Simulation summary

Q: What does r²SCAN give for rock-salt ScAs (space group Fm-3m)?
A: The bulk modulus is 91 GPa.

Task: estimate the GGA-PBEsol result for Mg4ZnTe5 (space group R3m).
Answer: mean electron effective mass 0.15 electron masses

Task: estimate the r2SCAN+D3(BJ) result for InSbSe3 (space group Cmc21) (+1.5% uniaxial strain along [100]) (remark: without LO-TO splitting).
Answer: highest zone-center phonon frequency 223 cm⁻¹

Task: estimate the r²SCAN result for GeSi3Ti2 (space group P4/mmm) (lattice parameters set to W2GeSi3 values).
Answer: mean distance to the nearest neighbour 2.601 Å and mean distance from the Ti site to its 10 nearest neighbours 2.641 Å

Task: estimate the LDA result for CaF2 (space group Fm-3m) (+2% biaxial strain in the (110) plane).
Answer: energy relative to the unstrained cell 5.181 meV/atom and mean in-plane stress, positive in tension 3.131 GPa

Q: What does LDA give for CaSbSn2 (space group P4/mmm) (biaxial ε∥ = -1.5%, (001) plane) (remark: without LO-TO splitting)?
A: The highest zone-center phonon frequency is 193 cm⁻¹.

Task: estimate the HSE result for AlHNNa (space group P63mc) (remark: without LO-TO splitting).
Answer: highest zone-center phonon frequency 1660 cm⁻¹

Q: What does GGA-PBEsol give for Pd2PtZn (space group P4/mmm) (remark: without LO-TO splitting)?
A: The highest zone-center phonon frequency is 227 cm⁻¹.

Task: estimate the GGA-PBEsol result for HfNTa2 (space group P4/nmm).
Answer: bulk modulus 228 GPa

Q: What does PBEsol+DMFT give for NiZn3 (space group I4/mmm)?
A: The largest lasting moment of a d shell in the paramagnet is 0.014 μB, the largest instantaneous moment of a d shell is 0.871 μB and the mass enhancement of the quasiparticles is 1.111.

Task: estimate the r²SCAN result for ZnLa2SiO6 (space group R-3).
Answer: volume 11.3 Å³ per atom

Q: What does GGA-PBEsol give for Cl3IInNaRb2 (space group Pm)?
A: The mean electron effective mass is 0.68 electron masses.

Q: What does BLYP give for LuSe8V2Y (space group I-4) ((001) in-plane biaxial strain of +1.5%, no out-of-plane cell relaxation)?
A: The theoretical band gap is 0.22 eV.

Task: estimate the r²SCAN result for orthorhombic copper germanide (biaxial ε∥ = +1.5%, (001) plane).
Answer: density of states within about 0.2 eV of the Fermi level 0.254 states/eV per atom and mean in-plane stress, positive in tension 2.632 GPa

Q: What does MACE-MPA-0 (machine-learned potential) give for Cd4Zn2Se3STe2 (space group C2)?
A: The shear modulus (Hill average) is 15.71 GPa, the Young's modulus (Hill average) is 41.98 GPa, the highest zone-centre vibration of the computed cell is 240.6 cm⁻¹, the energy of mixing from Cd2ZnS2Te and Cd2ZnSe2Te in the Imm2 structure is 1.543 meV/atom, the Poisson's ratio (Hill average) is 0.336 and the longitudinal speed of sound in a polycrystal is 3.493 km/s.

Task: estimate the r2SCAN-L result for Ta2Ru3 (space group I4/mmm).
Answer: density of states within about 0.2 eV of the Fermi level 0.689 states/eV per atom

Q: What does r²SCAN give for O2RbSc (space group P63/mmc) (ε_[1-100] = -1%, uniaxial)?
A: The volume is 14.5 Å³ per atom.
In experiments on unstrained O2RbSc (P63/mmc), the volume is 14.63 Å³/atom (diffraction).

Task: estimate the vdW-DF-cx result for BaPtSe6 (space group P-1) (remark: doubtful).
Answer: mean electron effective mass 0.47 electron masses

Q: What does PET-OMat-S (machine-learned potential) give for AuNi (space group Pm-3m)?
A: The formation energy is 0.09 eV per atom.

Q: What does GGA-PBEsol give for BiInO2 (space group P63/mmc) (biaxial ε∥ = -2.4%, (11-20) plane) (remark: without LO-TO splitting)?
A: The highest zone-center phonon frequency is 540 cm⁻¹.

Task: estimate the r2SCAN+D3(BJ)-ATM result for Cl6CsInKLi (space group P3m1).
Answer: static dielectric constant 9.9

Q: What does GGA-PBEsol give for Be5STe4 (space group Imm2)?
A: The static dielectric constant is 8.7.

Task: estimate the r²SCAN result for BCu2GaS4 (space group I-4).
Answer: volume 16.3 Å³ per atom

Q: What does PET-OMAD-S (machine-learned potential) give for Pt3Rh (space group Pm-3m) (at p = 4 GPa)?
A: The lowest optical phonon at the zone centre (negative if imaginary) is 138.6 cm⁻¹.